Calculated properties

Formula  Symmetry  Case  Theory  Remark  Result  observed
InCu3BaS4  Ama2, no. 40  Cd substituting for In (CdIn), 1 in 4  OFR2  doubtful: it includes the strain energy of another functional's geometry  substitutional energy 0.4 eV  -
NbW2B6  R-3m  -  r2SCAN-L  -  density of states within about 0.4 eV of the Fermi energy 0.351 states/eV per atom  -
D0c AlPt3  -  Na substituting for Al (NaAl), 1 in 8  r2SCAN meta-GGA  -  density of states within about 0.4 eV of the Fermi energy 0.604 states/eV per atom  -
Ti4N3  R-3m  (11-20) surface, 7.4 Å film  MACE-MPA-0 (machine-learned potential)  -  γ_surf 2.4 J m⁻²  -
W6P5N  P-62m, no. 189  -  mBEEF  -  volume per atom 13 Å³/atom  -
(3 1 1)-oriented L12 Cu3Pd surface  -  4.4 Å film  r2SCAN+SOC  doubtful  density of states within about 0.2 eV of the Fermi energy 0.277 states/eV per atom  -
Zn2HgS3  R3m, no. 160  Cu substituting for Zn (CuZn) (site 1 of 2), 1 in 8  optB88-vdW  doubtful: it includes the strain energy of another functional's geometry  substitutional energy 1.8 eV  -
Ni3Rh3Ta2  Pmmm, no. 47  neutral Ta vacancy (VTa), 32-atom cell  GGA-PBEsol  doubtful  total spin moment per cell 2.199 Bohr magnetons  -
(1 0 0)-oriented Pt5Ge2 surface  C2/c, no. 15  10.7 Å film  GGA-PBEsol  -  γ_surf 1.2 J m⁻²  -
MoZnO4  -  2D form  r2SCAN meta-GGA  -  ionisation energy 8.0 eV  -
MnCs2I6  Fm-3m, no. 225  -  GGA-PBEsol  -  ΔE_f -1.1 eV per atom  -
(1 1 0)-oriented RhNaRb2F6 surface  Fm-3m, no. 225  12.0 Å film  HISS  -  ionisation energy 7.6 eV  -
In2CdGa5Se6S2  Cm  far pair  r2SCAN+D4  doubtful: it includes the strain energy of another functional's geometry  pair interaction energy (negative = attractive) 0.102 eV  -
(1 0 0)-oriented GaPtNb6 surface  I4/mmm, no. 139  4.8 Å film  PET-MAD-S 1.6 (machine-learned potential)  -  γ_surf 2.2 J m⁻²  -
RbC2N2I3  Pmmn, no. 59  Te substituting for I (TeI) (1-fold site), 1 in 12  r2SCAN meta-GGA  -  substitutional energy 1.0 eV  -
Cr3C  Pnma, no. 62  -  r2SCAN meta-GGA  -  density of states within about 0.4 eV of the Fermi energy 0.765 states/eV per atom  -
epsilon-FeSi  P213, no. 198  Ni substituting for Fe (NiFe), 1 in 16  WC  doubtful: it includes the strain energy of another functional's geometry  substitutional energy 0.1 eV  -
La4Mg3  Cmmm, no. 65  neutral Mg vacancy (VMg) (site 1 of 2), 28-atom cell  GGA-PBEsol  -  density of states within about 0.4 eV of the Fermi energy 1.393 states/eV per atom  -
(1 0 1)-oriented Zn4CuHf5 surface  P4/mmm, no. 123  9.5 Å film  GGA-PBEsol  -  γ_surf 2.2 J m⁻²  -
ordered W0.75Mo0.25S1.5Te0.5  P-6m2, no. 187  neutral S vacancy (VS) (site 3 of 3), 36-atom cell  GAM  -  theoretical E_gap (HOMO-LUMO) 0.000 eV  -
K2SiAs2  Ibam  -  r2SCAN meta-GGA  -  theoretical density 2.868 g/cm³; average nearest-neighbour interatomic distance 2.794 Å; lattice constant a 7.002 Å; cell parameter along the b axis 13.32 Å; unit-cell parameter c 6.358 Å; mean nearest-neighbour (NN) distance of arsenic for a coordination number of 2 2.382 Å  a = 6.999 Å (quoted from Hurng et al., on the paper's own axes)
ZnMg4CdO6  Cm, no. 8  neutral Mg vacancy (VMg) (site 1 of 4), 36-atom cell  DFT-LDA  -  theoretical largest energy gap near the Fermi level 1.859 eV; theoretical E_gap (HOMO-LUMO) 0.000 eV  -
(11-20)-oriented CoIr3 surface  P-6m2, no. 187  6.7 Å film  optB88-vdW  -  density of states within about 0.2 eV of the Fermi energy 1.630 states/eV per atom; spin polarization near the Fermi level -11.92 %; largest local magnetic moment (spin contribution) 1.710 Bohr magnetons  -
(1 1 0)-oriented AgNiCo2 surface  P4mm, no. 99  3.7 Å film  AM05  -  density of states within about 0.2 eV of the Fermi energy 1.210 states/eV per atom; spin polarization near the Fermi level -67.22 %; largest local magnetic moment (spin contribution) 1.836 Bohr magnetons  -
Cs4RhO4  I4/m  -  DFT-LDA  not the ground state  theoretical largest energy gap near the Fermi level 0.209 eV; theoretical E_gap (HOMO-LUMO) 0.209 eV  -
LaAs2  P21/c  (010) surface, 13.7 Å film  MGGAC  doubtful  work function Φ 3.4 eV  -
Sn5Se4  P21/c, no. 14  -  GGA-PBEsol  without LO-TO splitting  maximum zone-center phonon frequency (no LO-TO splitting) 190 cm^-1  -
(11-20)-oriented CuPdLa2Ge2 surface  P-6m2, no. 187  8.6 Å film  GGA-PBEsol  -  work function Φ 3.9 eV  -
(11-20)-oriented SnTaSe2 surface  P63/mmc, no. 194  6.8 Å film  v2-sregTM  -  theoretical bandgap 0.0 eV  -
SnHfS4  P3m1, no. 156  neutral Hf-on-Sn antisite defect (HfSn) (site 1 of 2), 48-atom cell, from the pure elements  PET-MAD-S 1.6+D3(BJ) (machine-learned potential)  -  formation energy E_f -3.5 eV  -
(1 1 0)-oriented Zn5AgPt4 surface  P4/mmm, no. 123  8.0 Å film  r2SCAN meta-GGA  -  work function Φ 4.7 eV  -
Pd2Pt3Ba8  C2/m, no. 12  -  r2SCAN meta-GGA  -  lattice constant a 14.90 Å; cell parameter along the b axis 9.149 Å; unit-cell parameter c 7.749 Å; theoretical density 5.962 g/cm³; average nearest-neighbour interatomic distance 3.124 Å; lattice angle β of the conventional cell 90.02 degrees  -